Calculated properties

At the DFT-PBEsol level, Co7Cu (space group C2/m) (uniaxially strained by +0.5% along [001]) shows a maximum distance from Cu to its first-shell neighbors of 2.497 angstrom and a ⟨ε⊥⟩ of -0.177 %.
At the DFT-PBEsol level, Ga4Al3N7 (space group R3m) shows a formation energy of -1.0 eV/atom.
At the PBE+D3(BJ) level, ordered InGa0.5Al0.5O3 (space group P-6m2) shows a calculated smallest valence-to-conduction band gap at the same k-point of 1.874 eV.
According to DFT (r2SCAN), ordered Mg0.5Zn0.5O (space group R3m) ((0001) plane strained biaxially by +1.2%) (remark: doubtful) has a reciprocal of the direction-averaged inverse hole effective mass of 0.798 m0.
According to DFT-PBEsol, CoCuO8Rh4 (space group F-43m) (uniaxially strained by -1.5% along [001]) has an average volume per atom of 11 Å³ per atom.
According to vdW-DF-C09, Ag2F6InSc (space group Fm-3m) (remark: doubtful: it includes the strain energy of another functional's geometry) has a formation energy of -2.4 eV/atom.
At the PET-MAD-S 1.6 (machine-learned potential) level, Y4PSe3 (space group Pm-3m) shows a lowest zone-center optical phonon frequency (negative if imaginary) of 50.75 cm⁻¹.
At the DFT-PBEsol level, rutile cobalt(II) fluoride (sheared by +2.25% between the [100] and [001] axes) shows a maximum local spin moment of 2.683 μ_B, an energy difference ΔE with respect to the unstrained lattice of 0.660 meV/atom and a σ_shear of 0.837 GPa. Experiment gives unstrained CoF2 (rutile, P42/mnm) an ordered moment of 2.57 μB (powder, for Co, neutron diffraction).
According to DFT-PBEsol, AlCl2 (aluminum dichloride) (space group Pnna) has an average volume per atom of 28 Å³ per atom.
At the SevenNet-l3i5 (machine-learned potential) level, InO4ScZn (space group R3m) (uniaxially strained by +1% along [11-20]) shows an energy difference ΔE with respect to the unstrained lattice of 0.532 meV/atom and an axial stress under uniaxial loading (tensile positive) of 1.302 GPa.
At the r²SCAN+D3(BJ) level, a 2D slab of SSeSn (biaxial strain ε∥ = +3%) shows an electron effective mass of 0.36 m0.
At the rVV10 level, SnO (tin monoxide) (space group Cmce) shows a reciprocal of the direction-averaged inverse hole effective mass of 0.972 m0.
At the DFT-PBE level, beta-copper pyrophosphate (under an applied pressure of 6 GPa) (remark: doubtful) shows an average volume per atom of 11 Å³ per atom. When Cu2P2O7 (C2/m) at ambient pressure is measured, the volume is 10.91 Å³/atom (diffraction).
At the DFT-PBE level, Pb3Sc5 (space group P63/mcm) shows a formation energy of -0.5 eV/atom. As measured, it has a formation enthalpy of -490.4 kJ/mol, or -0.6353 eV/atom (high-temperature direct synthesis calorimetry).
According to PET-MAD-S 1.6+D3(BJ) (machine-learned potential), BiS3Sb (space group R3m) has a formation energy of -0.4 eV/atom.
At the DFT (r2SCAN) level, FeNiPt2 (space group Cmmm) ((001) plane strained biaxially by +2%) shows a magnetic moment of 0.0 μB per atom.
At the SevenNet-l3i5 (machine-learned potential) level, AgCsO (space group I4/mmm) (I-4m2 symmetry prior to optimization) shows a formation energy of -0.8 eV/atom.
At the DFT (LDA) level, La2YTi3O9 (space group P-3m1) (at 8 GPa) shows an electronic density of states near the Fermi level (within about 0.4 eV) of 0.378 states/eV per atom.
According to DFT-PBE, Mn2SSe (space group C222) has a maximum distance from Mn to its first-shell neighbors of 2.508 angstrom.
According to DFT-PBE, HfTi3O8 (space group Immm) (+2% uniaxial strain along [010]) has a maximum distance from Hf to its first-shell neighbors of 2.122 angstrom and a ⟨ε⊥⟩ of -0.192 %.
According to PW91, Li2NbO6Sb (space group R-3) (uniaxially strained by +2% along [11-20]) (remark: doubtful: it includes the strain energy of another functional's geometry) has an energy difference ΔE with respect to the unstrained lattice of -0.066 meV/atom.
According to PET-MAD-S 1.6 (machine-learned potential), AgCu2Sn (space group Fm-3m) has a formation energy of 0.1 eV/atom.
According to r²SCAN+D3(BJ), Se (selenium) (space group Pm-3m) (+3.6% biaxial strain in (001), no Poisson relaxation) (remark: doubtful) has an avg. Fermi velocity vF of 15.27 10⁵ m/s and an energy difference ΔE with respect to the unstrained lattice of 29.55 meV/atom.
At the PET-OMat-S (machine-learned potential) level, N2VZr (space group Imm2) shows a lowest zone-center optical phonon frequency (negative if imaginary) of 243.3 cm⁻¹.